{"compound": "Hf2TiNbN4", "space_group": "R3m", "method": "MACE-MPA-0 (machine-learned potential)", "energy of formation [eV per atom]": -1.61}
{"compound": "SrO (strontium oxide)", "space_group": "P4₂/mnm, No. 136", "method": "DFT-r2SCAN", "remark": "doubtful: two programs disagree under PBEsol", "energy of formation [eV per atom]": -2.82, "expt.": "SrO (Fm-3m): formation enthalpy = -592 kJ/mol (298 K, Kubaschewski thermochemical tables)"}